DFT results

Formula, Symmetry, System, expt., Method, Mean atomic volume [Å³/atom]
BaGe2I4, "P-3m1, trigonal", -, -, r2SCAN+rVV10, 40.8
CdReCO6, "P-1, triclinic", -, -, DFT-r2SCAN, 17.7
LiBa2Au, "P63/mmc, hexagonal", -, -, DFT-r2SCAN, 40.1
LiCu3S8, "C2/m, monoclinic", -, -, DFT-r2SCAN, 16.6
MgTi2CdC, "P3m1, trigonal", -, -, DFT-PBEsol, 15.9
Hf3N2S, "R-3m, rhombohedral", -, -, DFT-r2SCAN, 13.4
Bi2ZnPdO6, "P21/c, monoclinic", -, -, DFT-PBEsol, 12.3
NaPd2, "P6/mmm, hexagonal", -, -, DFT-r2SCAN, 16.9
YGe, "Pnma, orthorhombic", -, -, DFT-r2SCAN, 22.7
TaTc2Ge, "Fm-3m, cubic", -, -, DFT-r2SCAN, 14.9
Sr4As2O, I4/mmm, -, -, DFT-HSE06, 27.4
Pt2In3Ga, "P42/mcm, tetragonal", -, -, r2SCAN+rVV10, 20.5
alpha-ZnCl2, -, without spin polarization, ZnCl2 (P21/c): volume 25.33 Å³/atom (diffraction), DFT-r2SCAN, 25.8
RaAuH2, P4/mbm, -, -, DFT-r2SCAN, 19.1
RhBO3, "R-3c, rhombohedral", -, -, DFT-r2SCAN, 9.0
KCd4P3, "R-3m, rhombohedral", -, "volume 24.20 Å³/atom (200 K, diffraction)", DFT-r2SCAN, 24.6
Ti2Nb3Ga3, "I4/m, tetragonal", -, -, DFT-r2SCAN, 16.6
Cs4Ni6Sb3As3, "P-6m2, hexagonal", -, -, r2SCAN+rVV10, 26.6
TaNb, Cmmm, -, -, DFT-r2SCAN, 18.0
CaAg2Si2, I4/mmm, -, -, DFT-r2SCAN, 19.1
Na23Ba6B30, "P4/mmm, tetragonal", -, -, DFT-r2SCAN, 22.2
CsCu4P2, "R-3m, rhombohedral", -, -, DFT-r2SCAN, 18.1
Ba3NTe, P63/mmc, -, -, DFT-PBE, 33.1
BaThPd2P2, P63/mmc, -, -, DFT-r2SCAN, 22.3